TiNbAl (space group P6_3/mmc), [11-20]–[1-100] shear strain: +2.4% by r2SCAN → mean distance to the nearest neighbour 2.673 Å, shortest distance from Al to its first shell of neighbours 2.647 Å, longest distance from Al to its first shell of neighbours 3.017 Å
Al2Ni3As (space group R-3m) by PBEsol → shear modulus (Hill average) 61.58 GPa, Young's modulus (Hill average) 164.2 GPa, elastic constant C11 236.9 GPa, elastic constant C12 110.8 GPa, elastic constant C13 113.1 GPa, elastic constant C33 358.8 GPa
rhombohedral Bi2Te3 (space group R-3m) by GFN1-xTB (tight binding) (remark: without LO-TO splitting) → top optical phonon 176 cm-1; vs expt.: highest zone-centre phonon 134 cm⁻¹ (tetradymite, Raman spectroscopy)
Pt3SeS5 (space group R3) by r2SCAN+D3(BJ) → lattice constant a 6.198 Å, lattice constant c 15.43 Å, density 8.005 g/cm³, mean distance to the nearest neighbour 2.399 Å
Pb2Sn2SeTe3 (space group R3m), +1% (0001) biaxial strain by PBEsol → volume 31.2 Å³/atom
SrTaNO2 (space group P4mm) by PBEsol (remark: doubtful) → static permittivity 51.8; vs expt.: SrTaNO2 (alloy, I4/mcm): static permittivity 80 (film, capacitance)
ScAgCuZn (space group F-43m) by PBEsol (remark: without LO-TO splitting) → top optical phonon 242 cm-1
TiIr2Au (space group P4/mmm) by r2SCAN → energy of formation -0.49 eV/atom